Computed values

PBEsol run on MoReS4, sheet, +1% uniaxial strain along a shortest lattice vector finished: in-plane lateral strain = -0.192 %
PBE run on Fe2O3S3Y2 [P-4m2] finished: magnetic moment per atom = 0.43 μB per atom
PBEsol run on antifluorite GeMg2 (remark: without LO-TO splitting) finished: highest-frequency Γ mode without LO–TO splitting = 251 cm⁻¹
PBE+D3(BJ) run on BiAlO3 [P4mm] (remark: without LO-TO splitting) finished: highest-frequency Γ mode without LO–TO splitting = 674 cm⁻¹
r2SCAN run on Si finished: bulk modulus = 97 GPa [experiment: bulk modulus = 100 GPa (single crystal, 298 K, from single-crystal elastic constants)]
PBE run on Cr3P [I-42m], ε_biax = -3% in the (110) plane, all other strains zero (remark: doubtful) finished: ΔE vs. the undeformed cell = 41.72 meV/atom
PBEsol run on RbF, sheet finished: electron affinity χ = 0.76 eV
PBE run on MoW5 [Cmmm], under uniaxial strain of -3% in the [100] direction, other dimensions fixed finished: theoretical Eg = 0.00 eV
PBEsol run on ordered Ta0.5Nb0.5C [Imma] finished: E_f = -0.66 eV/atom
PBE+D3(BJ) run on S [P3121] finished: volume = 23.8 Å^3/atom [experiment: S (Fddd): volume = 25.52 Å³/atom (diffraction)]
PBEsol run on Hf2Ti5N7 [Immm], -1.2% biaxial strain in the (001) plane finished: longest Hf–neighbour distance in the first coordination sphere = 2.241 Å, strain perpendicular to the (001) plane = 0.819 %
LDA run on paramelaconite (Cu4O3) finished: magnetic moment per atom = 0.07 μB per atom
SevenNet-l3i5 (machine-learned potential) run on C3Hf3N4Nb4 [Cm], uniaxial [010] strain of -0.5% finished: volume = 11.6 Å^3/atom
PET-OMat-S (machine-learned potential) run on Ta2MoHg [Fm-3m], at 8 GPa finished: volume = 17.4 Å^3/atom
PBE run on CaLa2O6Sn [R-3] finished: volume = 15.0 Å^3/atom
PBE+D3(BJ) run on demicheleite-(Cl) (BiClS) [Pnma], (001) plane strained biaxially by +1.5% finished: total (electronic + ionic) dielectric constant = 38.6
r2SCAN run on Cd3HgSe3Te [P3m1] finished: lowest ω_opt(Γ) (< 0 if imaginary) = 19.45 cm⁻¹
CHGNet 0.3.0+D3(BJ) (machine-learned potential) run on ZnTe [P6222] finished: volume = 25.5 Å^3/atom [experiment: ZnTe (F-43m): volume = 28.22 Å³/atom (diffraction)]
PBEsol run on Al2CoLa [Cmmm], (001) plane strained biaxially by +2% finished: volume = 19.9 Å^3/atom
PBEsol run on MgZn5O6 [Cm], -2% uniaxial strain along [100] finished: hole eff. mass (directional harmonic avg.) = 0.574 m_e, ΔE vs. the undeformed cell = 1.773 meV/atom, uniaxial stress σ (positive in tension) = -2.252 GPa
PBEsol run on In6P2AsSb3 [Pmm2] finished: E_f = -0.10 eV/atom
r2SCAN run on ordered Sn0.5Ge2.5N4 [R-3m], (11-20) plane strained biaxially by -0.8% finished: strain perpendicular to the (11-20) plane = 0.397 %
PBE+U run on Ag2F7FeMg [Ima2] finished: E_f = -2.48 eV/atom
vdW-DF-cx run on SnTiS3Se [P3m1], at 6 GPa finished: volume = 18.8 Å^3/atom